DFT results

Formula & Symmetry & Theory & Average volume per atom [Å^3/atom] & experiment \\
\hline
LaCrO3 & Pnma & r²SCAN & 12 & volume 11.77 Å³/atom (diffraction) \\